1. NaSbS$_{2}$ (Fd$\bar{3}$m, no. 227): HSE06 theoretical E$_{g}$ (direct) 2.04 eV; vs expt.: NaSbS2 (alloy, Fm-3m): smallest direct gap = 2.0 eV (film, optical absorption)
2. Sc$_{2}$KPS$_{2}$ (R$\bar{3}$m, no. 166): r2SCAN+rVV10 ΔE$_{f}$ -1.91 eV/atom
3. KBS$_{2}$O$_{8}$ (P1, no. 1): r2SCAN cell volume per atom 12.7 Å³ per atom
4. ScFe2Ge2 (I4/mmm): r2SCAN shear modulus G 53 GPa, Young's modulus of elasticity 140 GPa